Simulation summary

Crystal & Space group & Theory & Result & observed \\
\hline
ClEuF$_4$Y & P4/nmm, tetragonal & r2SCAN & calculated least direct gap 1.52 eV & - \\
beta-sodium gallate & - & r2SCAN & calculated least direct gap 3.56 eV & - \\
tetragonal BiOBr & P4/nmm & HSE06 & calculated least direct gap 3.34 eV & smallest direct gap 3.0 eV (293 K, optical absorption) \\
silver gallium telluride & I-42d, tetragonal & HSE06 & calculated least direct gap 1.24 eV & band gap 1.32 eV (chalcopyrite, 300 K) \\
lithium calcium borate & P6$_3$/m, hexagonal & r2SCAN & calculated least direct gap 5.03 eV & - \\
lanthanum zinc titanate & R-3, rhombohedral & HSE06 & calculated least direct gap 4.85 eV & La2ZnTiO6 (P21/c): band gap 3.9 eV (powder, diffuse reflectance) \\
BeCl$_5$Rb$_3$ & Fm-3m, cubic & HSE06 & calculated least direct gap 5.92 eV & - \\
AgGaS$_4$Si & I-4, tetragonal & HSEsol & calculated least direct gap 3.89 eV; density 3.69 g/cm³ & - \\
Co$_2$Cs$_2$O$_5$ & C2/c, monoclinic & r2SCAN+U & calculated least direct gap 1.70 eV & - \\
MgOsSnZr & F-43m, cubic & HSE06 & calculated least direct gap 1.03 eV & - \\
AsCl$_3$GeH$_4$ & P1, triclinic & r2SCAN+D4 & calculated least direct gap 2.35 eV & - \\
SBr2 & Fdd2 & HSE06 & calculated least direct gap 2.80 eV & - \\
AgB$_2$CuS$_4$ & Pc, monoclinic & HSEsol & calculated least direct gap 3.62 eV; density 4.49 g/cm³ & - \\
NbO2I & Pnma & HSE06 & calculated least direct gap 2.06 eV & - \\
MgS$_4$Y$_2$ & Cmc2$_1$, orthorhombic & r2SCAN & calculated least direct gap 1.96 eV & - \\
AlF$_5$Mg & Immm, orthorhombic & r2SCAN & calculated least direct gap 7.92 eV & - \\
AlBiO$_6$Sr$_2$ & R-3, rhombohedral & r2SCAN & calculated least direct gap 1.55 eV & - \\
Ba(OH)Cl·2H2O & P4/nmm & HSE06 & calculated least direct gap 6.67 eV & - \\
Bi$_2$GaO$_6$Sc & R3, rhombohedral & HSE06 & calculated least direct gap 4.20 eV & - \\
AuCuIn$_2$Te$_4$ & P-42m, tetragonal & HSE06 & calculated least direct gap 1.27 eV & - \\
KTe$_2$Y & R-3m, rhombohedral & HSE06 & calculated least direct gap 3.03 eV; density 4.46 g/cm³; energy above competing phases -142 meV/atom & - \\
Ba$_2$BrF$_2$I & Pmma, orthorhombic & HSEsol & calculated least direct gap 5.10 eV; calculated band gap with spin-orbit coupling 4.87 eV; density 5.44 g/cm³; energy above competing phases 14 meV/atom & - \\
magnesium thioaluminate & R-3m, rhombohedral & r2SCAN+rVV10 & calculated least direct gap 2.69 eV & MgAl2S4 (Pnma): band gap 4.14 eV (single crystal, 300 K, optical energy gap) \\
sodium metasilicate & Cmc2$_1$, orthorhombic & HSE06 & calculated least direct gap 5.99 eV; density 2.62 g/cm³ & density 2.614 g/cm³ \\
Cr$_5$InS$_8$ & Cm, monoclinic & r2SCAN & calculated least direct gap 1.43 eV & - \\
potassium nitrate & R3m, rhombohedral & r2SCANh & calculated least direct gap 4.73 eV; density 2.23 g/cm³; energy above competing phases -140 meV/atom & KNO3 (orthorhombic, Pnma): density 2.109 g/cm³ (289 K) \\
AgBiSe2 & P63mc & HSE06 & calculated least direct gap 1.23 eV & - \\
BH$_6$InK$_2$ & P2$_1$/m, monoclinic & r2SCANh & calculated least direct gap 1.69 eV; density 2.08 g/cm³; energy above competing phases 25 meV/atom & - \\
BaO$_4$SrV & P4/nmm, tetragonal & r2SCAN+U & calculated least direct gap 1.16 eV & - \\
AuNa$_3$O$_2$ & Ibam, orthorhombic & HSE06 & calculated least direct gap 2.59 eV & - \\
AsFe$_2$O$_5$ & C2/m, monoclinic & r2SCAN & calculated least direct gap 0.25 eV & - \\
silver tetrafluoroaurate & I4/mcm, tetragonal & HSE06 & calculated least direct gap 2.61 eV & - \\